First-principles data

At the PBE+D3(BJ) level, the neutral sulfur vacancy (VS) (site 4 of 4) in NbMo3S8 [Pmm2, orthorhombic] (24-atom host supercell) shows a mean outward shift of the defect site's first shell of neighbours of -0.019 Å and a largest shift of a host atom of 0.046 Å.

At the rSCAN level, VMo3N4 [P-3m1] shows a density of states within about 0.4 eV of the Fermi level of 0.397 states/eV per atom.

According to PET-OMAD-S (machine-learned potential), the ordered ZnSe0.5Te0.5 (11-20) surface [P3m1, trigonal] (4.1 Å thick) has a surface energy of 0.3 J/m2.

According to PBEsol, the neutral nitrogen vacancy (VN) (site 1 of 2) in beta-silicon nitride [P6_3/m, hexagonal] (42-atom host supercell) has a net spin moment of the cell of 1 μB and a largest spin moment on one atom of 0.049 μB.

According to PBEsol, the neutral gallium vacancy (VGa) (site 2 of 2) in Ga2AlBSb4 [R3m, rhombohedral] (32-atom host supercell, chemical potentials taken from the elemental phases) has a formation energy of 1.5 eV.

According to PBE, a neutral N vacancy (site 6 of 6) in Ga2AlN3 [Cm] (36-atom cell, from the pure elements) has a formation energy of 4.6 eV.

According to rev-vdW-DF2, SnPS3 [R-3, rhombohedral] (remark: doubtful: differences from other cells or methods may come from unequal k-meshes, smearings or other settings) has a mean electron effective mass of 0.38 m_e.

According to PET-OMAD-S (machine-learned potential), ordered In0.5Al0.5N [R3m, rhombohedral] has a volume of 13 Å³/atom.

At the PBEsol level, PdNiSi2 [P2_1/m, monoclinic] shows a lattice constant a of 5.321 Å, a lattice constant b of 3.416 Å, a lattice constant c of 5.824 Å, a density of 6.941 g/cm³, a mean distance to the nearest neighbour of 2.327 Å and a β of the conventional cell of 90.47 °.

According to PET-OMat-S+D3(BJ) (machine-learned potential), AlIn2GaAs3P [Cm, monoclinic] has an energy of mixing from AlIn2GaAs4 and AlIn2GaP4 in the P-42m structure of 4.847 meV/atom.

At the SevenNet-l3i5 (machine-learned potential) level, Nb3CN2 [P-6m2, hexagonal] (remark: without LO-TO splitting) shows a highest zone-center phonon frequency of 652 cm-1.

According to PBE, TiSiC2 [P3m1, trigonal] (remark: doubtful) has a static dielectric constant of 22.

According to PET-MAD-S 1.6 (machine-learned potential), zinc-blende cadmium telluride [F-43m, cubic] has a formation energy of -0.6 eV/atom. When it is measured, the formation enthalpy is -101 kJ/mol (at 298 K, by metal solution calorimetry).

According to r2SCAN, a thin film exposing the (001) face of dicalcium cuprate (t ≈ 12 Å, outermost Ca atoms replaced with Sr) (remark: doubtful) has a density of states within about 0.2 eV of the Fermi level of 0.117 states/eV per atom.

At the r2SCAN level, the Sn2Si2Ge3C (010) surface [Cm, monoclinic] (3.9 Å thick) (remark: doubtful: it includes the strain energy of another functional's geometry) shows a surface energy of 0.6 J/m2.

According to PBE, sulfur at the phosphorus position (SP) in zinc-blende gallium phosphide [F-43m, cubic] (site fraction 1/16) has a lattice constant a of 5.525 Å, a mean distance from the doped site to its 4 nearest neighbours of 2.478 Å and a change in volume per atom of 1.091 %.

According to MACE-MPA-0 (machine-learned potential), antimony at the lead position (SbPb) in PZT 50/50 [Pmm2, orthorhombic] (site fraction 1/8) has a substitution energy of 0.6 eV.

At the PBEsol level, TiVC2 [P4/mmm] shows a lattice constant a of 2.975 Å and a lattice constant c of 4.189 Å.

At the LDA (VWN) level, ordered TaAs1.5P0.5 [C2/m, monoclinic] shows a calculated band gap of 0.0 eV.

At the PBEsol level, the Fe5Ni2 (100) surface [C2/m, monoclinic] (4.1 Å thick) shows a surface energy of 2.6 J/m2.

At the PBE0@PBE level, the (010) surface of CdZn2Se3 [Imm2] (18.7 Å film) shows an electron affinity of 4.0 eV.

At the r²SCAN+rVV10 level, strontium at the calcium position (SrCa) in Ca2BiNbO6 [Amm2, orthorhombic] (site fraction 1/8) (remark: doubtful: it includes the strain energy of another functional's geometry) shows a substitution energy of -0.1 eV.

According to PET-MAD-S 1.6+D3(BJ) (machine-learned potential), antifluorite lithium sulfide has a volume of 15 Å³/atom. In experiments on it, the volume is 15.62 Å³/atom (diffraction).

At the LDA level, the In2Ga2AlP5 (11-20) surface [R3m, rhombohedral] (7.9 Å thick) shows an electron affinity of 4.3 eV.